DFT results

Measurements on PbF2 (Fm-3m) find a longitudinal speed of sound of 3.431 km/s (fluorite, 300 K, Hill average of single-crystal elastic constants, ultrasonic pulse), a transverse speed of sound of 1.72 km/s (fluorite, polycrystal) and a Debye temperature of 218.8 K (fluorite, single crystal, 298 K, from elastic constants, from Hill average velocities, resonance).
Task: estimate the PBE result for beta-lead difluoride.
Answer: aggregate compressional wave velocity V_P 3.693 km/s, aggregate shear-wave velocity V_S 1.593 km/s and Debye temperature derived from elastic moduli 205.8 K

Q: What does LDA give for Li3 P1 S2 Se2 (Fmm2, No. 42)?
A: The aggregate compressional wave velocity V_P is 4.152 km/s, the aggregate shear-wave velocity V_S is 1.953 km/s and the Debye temperature derived from elastic moduli is 242.0 K.

In experiments on Te (P3121), the longitudinal speed of sound is 2610 m/s. In experiments on Te (P3221), the transverse speed of sound is 1.41 km/s (polycrystal, 98% dense, ultrasonic pulse-echo). In experiments on Te (trigonal, P3121), the Debye temperature is 153 K.
Q: What does SevenNet-l3i5 (machine-learned potential) give for Te (tellurium) (Pm-3m, No. 221)?
A: The aggregate compressional wave velocity V_P is 2.937 km/s, the aggregate shear-wave velocity V_S is 1.047 km/s and the Debye temperature derived from elastic moduli is 110.8 K.

Task: estimate the r2SCAN result for Al2 In1 O6 Sc1 (R3, No. 146).
Answer: aggregate compressional wave velocity V_P 8.089 km/s, aggregate shear-wave velocity V_S 4.580 km/s and Debye temperature derived from elastic moduli 704.5 K

Task: estimate the PET-OMat-S (machine-learned potential) result for As1 In4 P1 Sb2 (Pm, No. 6).
Answer: aggregate compressional wave velocity V_P 3.775 km/s, aggregate shear-wave velocity V_S 2.107 km/s and Debye temperature derived from elastic moduli 219.9 K

Q: What does PBE give for Al4 N3 P1 (P-43m, No. 215)?
A: The aggregate compressional wave velocity V_P is 9.301 km/s, the aggregate shear-wave velocity V_S is 5.288 km/s and the Debye temperature derived from elastic moduli is 744.9 K.

Task: estimate the PET-OMat-S (machine-learned potential) result for Al6 As2 P1 Sb3 (Cm, No. 8).
Answer: aggregate compressional wave velocity V_P 5.177 km/s, aggregate shear-wave velocity V_S 2.930 km/s and Debye temperature derived from elastic moduli 326.3 K

In the lab, Ir (Fm-3m) shows a longitudinal speed of sound of 5380 m/s (fcc, 293 K), a transverse speed of sound of 3050 m/s (fcc) and a Debye temperature of 420 K (low-temperature value).
Task: estimate the SevenNet-l3i5 (machine-learned potential) result for fcc iridium.
Answer: aggregate compressional wave velocity V_P 4.859 km/s, aggregate shear-wave velocity V_S 2.365 km/s and Debye temperature derived from elastic moduli 324.0 K

Q: What does GFN1-xTB (tight binding) give for Al2Ga2SbAs3 (Cmm2)?
A: The aggregate compressional wave velocity V_P is 4.371 km/s, the aggregate shear-wave velocity V_S is 2.164 km/s and the Debye temperature derived from elastic moduli is 250.9 K.

In experiments on InAs (F-43m), the longitudinal speed of sound is 4.28 km/s, the transverse speed of sound is 2.35 km/s and the Debye temperature is 249 K (sphalerite).
Q: What does PBEsol give for zinc blende indium(III) arsenide (remark: doubtful: the k-mesh, or the interpolation on it, may be too coarse)?
A: The aggregate compressional wave velocity V_P is 3.807 km/s, the aggregate shear-wave velocity V_S is 1.831 km/s and the Debye temperature derived from elastic moduli is 201.2 K.

Q: What does r²SCAN+D3(BJ) give for As3 In6 P1 Sb2 (P31m, No. 157)?
A: The aggregate compressional wave velocity V_P is 3.948 km/s, the aggregate shear-wave velocity V_S is 2.125 km/s and the Debye temperature derived from elastic moduli is 228.2 K.

As measured, AlAs (F-43m) has a longitudinal speed of sound of 5.7 km/s (approximate, derived from GaAs/AlAs superlattice line frequencies with elastic model, along growth axis, Raman folded acoustic phonons) and a Debye temperature of 417 K (cubic, 300 K).
Task: estimate the GFN1-xTB (tight binding) result for zinc-blende AlAs (F-43m).
Answer: aggregate compressional wave velocity V_P 5.177 km/s, aggregate shear-wave velocity V_S 2.654 km/s and Debye temperature derived from elastic moduli 317.5 K

Q: What does PBEsol give for Cu1 Fe1 (P4/mmm, No. 123)?
A: The aggregate compressional wave velocity V_P is 5.282 km/s, the aggregate shear-wave velocity V_S is 2.592 km/s and the Debye temperature derived from elastic moduli is 386.3 K.

Task: estimate the MACE-MPA-0 (machine-learned potential) result for Al1 Ga3 In2 Sb6 (P31m, No. 157).
Answer: aggregate compressional wave velocity V_P 3.855 km/s, aggregate shear-wave velocity V_S 2.100 km/s and Debye temperature derived from elastic moduli 220.2 K

Measurements on AlSb (F-43m) find a longitudinal speed of sound of 4.91 km/s, a transverse speed of sound of 2.84 km/s and a Debye temperature of 292 K (referred to 0 K).
Q: What does PET-OMat-S (machine-learned potential) give for zinc blende aluminum antimonide?
A: The aggregate compressional wave velocity V_P is 4.618 km/s, the aggregate shear-wave velocity V_S is 2.636 km/s and the Debye temperature derived from elastic moduli is 280.0 K.

Q: What does PBE give for Al2 As1 In2 P1 Sb2 (Pm, No. 6)?
A: The aggregate compressional wave velocity V_P is 4.335 km/s, the aggregate shear-wave velocity V_S is 2.416 km/s and the Debye temperature derived from elastic moduli is 261.1 K.

In experiments on KMnF3 (Pm-3m), the longitudinal speed of sound is 5.62 km/s (perovskite structure, polycrystal), the transverse speed of sound is 3.014 km/s (cubic perovskite, 298 K, Hill average of single-crystal elastic constants, ultrasonic pulse) and the Debye temperature is 418 K (295 K, from elastic constants).
Task: estimate the PET-OMat-S+D3(BJ) (machine-learned potential) result for cubic perovskite potassium manganese trifluoride.
Answer: aggregate compressional wave velocity V_P 5.615 km/s, aggregate shear-wave velocity V_S 2.991 km/s and Debye temperature derived from elastic moduli 401.7 K

Q: What does PBE give for Al3 As1 Ga2 Sb4 (Imm2, No. 44)?
A: The aggregate compressional wave velocity V_P is 4.488 km/s, the aggregate shear-wave velocity V_S is 2.599 km/s and the Debye temperature derived from elastic moduli is 280.1 K.

Task: estimate the PET-MAD-S 1.6 (machine-learned potential) result for Al1 Ga1 In3 P5 (Cm, No. 8).
Answer: aggregate compressional wave velocity V_P 5.299 km/s, aggregate shear-wave velocity V_S 2.956 km/s and Debye temperature derived from elastic moduli 342.4 K

Task: estimate the MACE-MPA-0 (machine-learned potential) result for C10 Ge5 Si3 Sn2 (C2, No. 5).
Answer: aggregate compressional wave velocity V_P 7.630 km/s, aggregate shear-wave velocity V_S 4.373 km/s and Debye temperature derived from elastic moduli 623.1 K

Task: estimate the PBEsol result for ordered CdTe0.125Se0.875 (P3m1, No. 156).
Answer: aggregate compressional wave velocity V_P 3.514 km/s, aggregate shear-wave velocity V_S 1.568 km/s and Debye temperature derived from elastic moduli 170.6 K

Task: estimate the PET-MAD-S 1.6 (machine-learned potential) result for B2 LaZn.
Answer: aggregate compressional wave velocity V_P 3.119 km/s, aggregate shear-wave velocity V_S 1.518 km/s and Debye temperature derived from elastic moduli 170.9 K

Q: What does PBE give for In1 O3 Sc1 (R3c, No. 161)?
A: The aggregate compressional wave velocity V_P is 6.768 km/s, the aggregate shear-wave velocity V_S is 3.513 km/s and the Debye temperature derived from elastic moduli is 503.4 K.

When PbS (Fm-3m) is measured, the longitudinal speed of sound is 3460 m/s (NaCl type), the transverse speed of sound is 2.049 km/s (295 K, Voigt-Reuss-Hill average of measured elastic constants) and the Debye temperature is 228 K.
Task: estimate the PBEsol result for galena (PbS) (Fm-3m).
Answer: aggregate compressional wave velocity V_P 3.641 km/s, aggregate shear-wave velocity V_S 2.040 km/s and Debye temperature derived from elastic moduli 228.9 K